DFT results

| compound | symmetry | case | method | remark | result | experiment |
|---|---|---|---|---|---|---|
| CoMnO3(OH) | P21 | - | r2SCAN+U | - | maximum on-site magnetic moment 2.53 μB; magnetic polarization J 0.00 T; magnetic energy difference ΔE = E_other − EFM (lowest-energy other order) -7 meV per magnetic atom | - |
| BiXeBr3 | I4132 | - | r2SCAN meta-GGA | - | volume per atom 42.4 Å³/atom | - |
| CaSO4 | I4_1/amd, tetragonal | - | r2SCAN meta-GGA | - | E_form -2.38 eV/atom | CaSO4 (Cmcm): formation enthalpy -1434.1 kJ/mol (298 K, insoluble form) |
| Mo2(OH)Cl5 | Pm, monoclinic | - | r2SCAN+rVV10 | - | volumetric mass density 3.44 g/cm³; atomization energy per atom 3.86 eV/atom | - |
| SrBe3O4 | P-62c, hexagonal | - | r2SCAN+rVV10 | - | volumetric mass density 3.67 g/cm³; ΔE vs. competing phases -4 meV per atom; atomization energy per atom 6.16 eV/atom | - |
| AgSc3Ru2Te3 | Imm2, orthorhombic | - | r2SCAN meta-GGA | - | rigidity modulus 42 GPa; Young's modulus E 110 GPa | - |
| Li3P | Fm-3m, cubic | - | LAK | - | E_form -0.71 eV/atom | - |
| CuFeS2 | I-42d | - | r2SCAN+rVV10 | - | maximum on-site magnetic moment 3.34 μB; magnetic polarization J 0.00 T | ordered moment 3.85 μB (chalcopyrite, tetragonal, for Fe, powder neutron diffraction) |
| CaFeO3 | Im-3, cubic | - | r2SCAN meta-GGA | the magnetic order is undecided | net magnetic moment μ 0.76 μB/atom | - |
| Zr3Mo2Si3 | P6_3/mcm, hexagonal | NSP calculation | DFT (PBE) | - | E_form -0.72 eV/atom | - |
| NaGaH3 | P2_1/c, monoclinic | - | r2SCAN meta-GGA | - | volumetric mass density 2.24 g/cm³; atomization energy per atom 2.36 eV/atom | - |
| SrAu2Sn2 | P4/nmm, tetragonal | - | r2SCAN meta-GGA | - | rigidity modulus 10 GPa; Young's modulus E 28 GPa | - |
| MnP-type RhAs | - | - | r2SCAN+rVV10 | - | E_form -0.54 eV/atom | - |
| LuBiF6 | P-6 | - | r2SCAN+rVV10 | - | E_form -3.52 eV/atom | - |
| MnVO(PO4) | P-1, triclinic | - | r2SCAN+U | - | calculated smallest valence-to-conduction band separation at the same k-point 1.21 eV | - |
| Np2AgAu3Ge4 | P-4m2, tetragonal | - | r2SCAN meta-GGA | - | calculated Eg 0.00 eV | - |
| SrBiO2Br | P21/m | - | vdW-DF3-opt2 | - | E_form -2.06 eV/atom | - |
| HgCH3Cl | P2_1/m, monoclinic | - | r2SCAN+D4 | - | volume per atom 16.3 Å³/atom | - |
| EuRu4B4 | P4_2/n, tetragonal | - | DFT (PBE) | - | volume per atom 12.6 Å³/atom | - |
| Sr2MgMn2Bi2O2 | I4/mmm, tetragonal | u: 5.7, double counting: following, kelvin: 600 | PBEsol+DMFT at 600 K with U = 5.7 eV, paramagnetic | - | DMFT spectral gap in the paramagnetic state 0.6 eV; largest screened local moment along one axis from paramagnetic DMFT 4.7 μB; largest single-axis instantaneous local moment from dynamical mean-field theory 4.69 μB | - |
| CsRbSr2Br6 | Immm | - | r2SCAN meta-GGA | - | volume per atom 40.4 Å³/atom | - |
| gamma-TeO2 | P2_12_12_1, orthorhombic | - | HSE06 hybrid DFT | - | calculated smallest valence-to-conduction band separation at the same k-point 4.57 eV; calculated SOC-corrected band gap 4.11 eV; volumetric mass density 5.37 g/cm³; ΔE vs. competing phases 6 meV per atom | TeO2 (P41212): optical gap 3.69 eV (from a Tauc plot for an indirect gap, at room temperature, by diffuse reflectance, on a powder); TeO2 (alpha-TeO2 (paratellurite), P41212): smallest direct gap 3.79 eV (powder, diffuse reflectance spectroscopy); TeO2 (paratellurite, P41212): density 6.018 g/cm³ (298 K, X-ray diffraction) |
| Li2Mg2Mn3As4 | I-42m, tetragonal | - | HSE06 hybrid DFT | - | calculated Eg 1.75 eV | - |
| inverse weberite Fe2F5·2H2O | - | - | r2SCAN+U | - | volumetric mass density 2.99 g/cm³; ΔE vs. competing phases 1 meV per atom | density 2.94 g/cm³ (single crystal, measured density) |